Task: estimate the r²SCAN result for Cr₅Ge (Immm, orthorhombic).
Answer: net magnetization 0.33 μ_B/atom

Task: estimate the r²SCAN result for HfFe₄Al₈ (I4/mmm, tetragonal).
Answer: net magnetization 0.48 μ_B/atom

Task: estimate the r²SCAN result for the (001) surface of MnAl3N4 (P-4m2).
Answer: specific surface energy 2.51 J/m^2

Task: estimate the G0W0 from r²SCAN, before the exciton result for Be₂AlPN₄ (Pmn2₁, orthorhombic).
Answer: theoretical G₀W₀ quasiparticle gap (excitonic effects neglected) 7.36 eV

Task: estimate the r²SCAN result for IrSbTe (P213).
Answer: ΔE_f -0.48 eV per atom

Task: estimate the r²SCAN result for FeGa₄Al (I4/mcm, tetragonal).
Answer: calculated density 6.34 g cm⁻³, decomposition energy (negative if stable) 49 meV per atom, cohesive energy of the solid 3.32 eV per atom and DOS at E_F 0.33 per eV per atom

Task: estimate the r²SCAN result for NbTc₂(116) surface (I4/mmm, tetragonal).
Answer: work function 4.04 eV

Q: What does r²SCAN give for Ti₂B (I4/mcm, tetragonal)?
A: The bulk modulus B is 166 GPa.

Task: estimate the r²SCAN result for AlSi₆ (C2/c, monoclinic).
Answer: volume 19.9 Å^3/atom

Q: What does HSE06 give for famatinite-type InGa₃N₄?
A: The theoretical electronic band gap is 2.15 eV.
In experiments on In0.25Ga0.75N (alloy, wurtzite, P63mc), the band gap is 2.71 eV (film, spectroscopic ellipsometry).

Q: What does r²SCAN give for CaY2Fe3C6 (Amm2)?
A: The calculated density is 5.07 g cm⁻³, the cohesive energy of the solid is 6.04 eV per atom and the DOS at E_F is 0.286 per eV per atom.

Task: estimate the r²SCAN result for YHf₃N₃ (P2/m, monoclinic).
Answer: ΔE_f -1.68 eV per atom